Formula	Space group	System	Theory	Remark	Result	measured
Na₃LuCl₆	R-3	(10-10) surface, 8.1 Å film	r²SCAN	doubtful: it includes the strain energy of another functional's geometry	surface formation energy 0.29 J m⁻²	-
Zr₃Pt	Pm-3n	-	HSE	-	D(E) averaged from about 0.4 eV below to about 0.4 eV above E_F 0.704 states/eV per atom	-
Hf8Mo3WPb4	I4/mmm	-	PET-OMat-S (machine-learned potential)	doubtful: it relaxed to a cell whose proportions differ from the given one's by over 8%	VRH shear modulus G 37.06 GPa; E_Hill 98.53 GPa; highest Γ-point phonon frequency of the simulation cell 196.9 cm^-1; ΔH_mix relative to Hf₂MoPb (P4/mmm) and Hf₂WPb (P4/mmm) 0.942 meV/atom; ν_H 0.329; polycrystalline P-wave velocity 3.290 km s⁻¹	-
CdGe₂O₅	P-1	(010) surface, 9.9 Å film	GGA-PBEsol	-	VBM depth below vacuum 6.81 eV	-
MgCdSTe	R3m	(11-20) surface, 8.6 Å film	HISS+SOC	-	calculated minimum direct band gap 2.707 eV	-
SnSi3Se8	C2	-	MACE-MPA-0 (machine-learned potential)	-	B_0 19 GPa	-
SiO₂	P6₃22	platinum-for-silicon substitution, 1 in 12	HSEsol	-	calculated width of the largest electronic gap close to E_F 3.322 eV; calculated electronic gap between occupied and empty levels 2.552 eV	undoped SiO2 (phase not stated): band gap = 9.0 eV (300 K)
Zr₂AuHg	Fmmm	-	GGA-PBEsol	-	D(E) averaged from about 0.4 eV below to about 0.4 eV above E_F 0.946 states/eV per atom	-
V4CuTe8	F-43m	(001) surface, 16.1 Å film	HSE	doubtful: the cells may be in different spin or electronic states, so their differences needn't come from the stated change	workfunction 5.36 eV	-
Ti₆In₂O	Fm-3m	-	SevenNet-l3i5 (machine-learned potential)	-	wavenumber of the lowest-lying optical phonon at the Brillouin zone centre (negative if imaginary) 104.2 cm^-1	-
LiFeSi₂O₆ pyroxene	C2/c	manganese-for-iron substitution, 1 in 4	HSE	not the ground state	substitutional energy -0.12 eV	-
YAgPd6O8	Pm-3	neutral Pd interstitial, 32-atom cell	MS-B86bl	-	calculated electronic gap between occupied and empty levels 0.000 eV	-
W3Mo3Pt2	P4mm	Ti substituting for W (next to 2 Mo, 4 Pt and 6 W), 1 in 12	r²SCAN	-	unit-cell edge length a 3.961 Å; c 7.902 Å; average bond length at the dopant site (12 nearest neighbors) 2.821 Å; atomic volume change ΔΩ/Ω_0 0.064 %	-
Cs₂SbSnH	P-1	-	BEEF-vdW	-	calculated width of the largest electronic gap close to E_F 0.492 eV; calculated electronic gap between occupied and empty levels 0.492 eV	-
V2CoNi2Si4	P3m1	-	r2SCAN+rVV10	-	net magnetization 0.17 μB per atom	-
SrPt₂CuSi₂	P-3m1	(10-10) surface, 3.6 Å film	MACE-MPA-0 (machine-learned potential)	-	surface formation energy 1.32 J m⁻²	-
TaNiGa	-	(110) film, about 12 Å thick, with In for the outermost Ga	r²SCAN	-	workfunction 4.23 eV	-
RaCoO₆At	P312	(11-20) surface, 5.2 Å film	r2SCAN+rVV10	-	surface formation energy 0.71 J m⁻²	-
MnC₂N₂S₂	P-1	-	rev-vdW-DF2	-	largest local magnetic moment (spin contribution) 4.183 Bohr magnetons	MnC2N2S2 (C2/m): ordered moment = 4.02 μB (for Mn, at 1.5 K, by neutron diffraction, on a powder)
HfCo₂BSi	I4mm	-	r2SCAN+rVV10	-	calculated band gap E_g 0.00 eV	-
Mg₅Y	P4/mmm	(101) surface, 6.7 Å film	r2SCAN+D3(BJ)	-	surface formation energy 1.06 J m⁻²	-
Te₂Se	R3m	-	DFT-LDA	doubtful: the gap is so narrow that the bands may be inverted	m_h* (harmonic average over directions) 0.227 m₀	-
MoPd₅CuAg	Fmm2	-	r2SCAN+SOC	-	calculated band gap E_g 0.00 eV	-
SnSi₃S₆	R3	-	r2SCAN+rVV10	-	m_h* (harmonic average over directions) 0.738 m₀	-